First-principles data

1. BaMgF4 (Cmc2_1): rVV10 computed E_g 6.72 eV; vs measured: optical gap = 9.5 eV (absorption onset from transmission and excitation spectra)
2. BaZnOS (Cmcm): PBE0 volume per atom 19.6 Å3/atom; vs measured: volume = 19.47 Å³/atom (240 K, diffraction)
3. B2 NiAl: PBE single-crystal elastic constant C33 208 GPa, single-crystal elastic constant C44 117 GPa, single-crystal elastic constant C66 117 GPa; vs measured: C44 = 112.1 GPa (single crystal)
4. β-pyrochlore CsOs2O6: rVV10 longitudinal sound speed 5.69 km s⁻¹, transverse sound velocity v_t 3.29 km s⁻¹, Debye temperature θ_D 439 K; vs measured: Debye temperature = 232 K (β-pyrochlore)
5. Zr5Pb3 (P6_3/mcm): PBE0 enthalpy of formation -0.41 eV/atom; vs measured: formation enthalpy = -404 kJ/mol (give or take 0.032, by direct synthesis calorimetry)
6. ZnB12O14(OH)10 (P21/c): rev-vdW-DF2 computed E_g 5.73 eV
7. Sm2Ti2O5S2 (I4/mmm): revPBE volume per atom 15.8 Å3/atom; vs measured: volume = 15.22 Å³/atom (diffraction)
8. B2 YMg (Pm-3m): rev-vdW-DF2 isotropic shear modulus 21.1 GPa, Young's modulus (isotropic average) 54.1 GPa, Poisson's ratio (polycrystalline average) 0.282, single-crystal elastic constant C11 52.2 GPa, single-crystal elastic constant C12 35.9 GPa, single-crystal elastic constant C13 35.9 GPa; vs measured: shear modulus = 26.8 GPa (Voigt average from measured stiffnesses), C11 = 53.3 GPa, C12 = 36.4 GPa
9. Cs3Sb2I9 (P-3m1): B3LYP computed smallest direct band-gap energy E_g,dir 2.67 eV
10. Ba2Cu3O4Cl2 (I4/mmm): PBE0 volume per atom 19.5 Å3/atom; vs measured: volume = 19.10 Å³/atom (diffraction)
11. orthoferrite SmFeO3 (Pnma): revTPSS (remark: 4f moments left out) μ_spin(Fe) 3.62 Bohr magnetons; vs measured: ordered moment = 3.692 μB (single crystal, for Fe, single-crystal neutron diffraction at 300 K)
12. RbAuCl4 (C2/c): r²SCAN+rVV10 crystal cohesive energy 2.83 eV/atom
13. DyFeO3 orthoferrite: HSEsol clamped-ion dielectric permittivity ε(∞) 5.06
14. Th3P4-type La3Te4: r²SCANh volume per atom 32.6 Å3/atom; vs measured: volume = 31.88 Å³/atom (diffraction)
15. FeB-type YPt: vdW-DF3-opt2 volume per atom 21.8 Å3/atom
16. PtPb (P63/mmc): HSE06 volume per atom 22.1 Å3/atom; vs measured: volume = 21.49 Å³/atom (diffraction)
17. UO (Fm-3m): PBEsol lattice constant a 4.790 Å; vs measured: a = 4.92 Å (diffraction)
18. B20 CoSi: HSE06 lattice constant a 4.444 Å; vs measured: a = 4.45 Å (cP8)
19. dolomite CaMg(CO3)2 (R-3): AM05 lattice constant a 4.823 Å, lattice parameter c 16.052 Å; vs measured: a = 4.812 Å (dolomite, single crystal, X-ray diffraction)
20. Bi2Ga4O9 (Pbam): PBE0 isotropic shear modulus 57.8 GPa, Young's modulus (isotropic average) 146 GPa, Poisson's ratio (polycrystalline average) 0.260, single-crystal elastic constant C11 145 GPa, single-crystal elastic constant C12 72.6 GPa, single-crystal elastic constant C13 57.6 GPa
21. beta-Na2S2 (P6_3/mmc): vdW-DF3-opt2 computed smallest direct band-gap energy E_g,dir 1.16 eV
22. pyrite-type NiSe2: MS2 volume per atom 18.0 Å3/atom; vs measured: volume = 17.65 Å³/atom (diffraction)
23. alpha-CuN3: r2SCAN (remark: of the electrons alone, at long wavelengths) real part of the refractive index 2.34, birefringence magnitude 0.971
24. CsCl-type RuAl: PBE+D3 enthalpy of formation -0.67 eV/atom; vs measured: formation enthalpy = -120 kJ/mol